Computed values

In3AlAs4 in R3m, +1.6% strain applied along the [11-20] axis
functional: PET-OMat-S+D3(BJ) (machine-learned potential)
volume per atom: 27.2 A^3/atom

BaScCu2Si2 in P-3m1
functional: DFT-PBEsol
volume per atom: 19.4 A^3/atom

MgCdSe2 in P4/mmm
functional: rSCAN
volume per atom: 21.9 A^3/atom

Al2PSb in P3m1, -1.5% strain applied along the [11-20] axis
functional: PET-OMat-S (machine-learned potential)
volume per atom: 25.0 A^3/atom

C40 vanadium disilicide
functional: DFT (LDA)
volume per atom: 12.3 A^3/atom
experiment: volume 12.82 Å³/atom (diffraction)

W2RuCu in Cmmm
functional: DFT (r2SCAN)
volume per atom: 14.2 A^3/atom

MgCdS2 in I-42d
functional: DFT-PBEsol
volume per atom: 23.6 A^3/atom

CaO2 (calcium peroxide) in Pna21
functional: r2SCAN+D3(BJ)-ATM
volume per atom: 12.3 A^3/atom

Cs2Pt (cesium platinide) in Fm-3m
functional: DFT (LDA)
volume per atom: 39.4 A^3/atom

ZrAuZn4 in P6/mmm
functional: DFT-PBEsol
volume per atom: 15.6 A^3/atom

2H-SiC in P63mc, -4.5% uniaxial strain along [0001]
functional: mBEEF
volume per atom: 9.9 A^3/atom
experiment: unstrained SiC (P63mc): volume 10.34 Å³/atom (diffraction)

CaAuSb in Amm2
functional: DFT (LDA)
volume per atom: 24.5 A^3/atom
experiment: CaAuSb (P63/mmc): volume 23.85 Å³/atom (diffraction)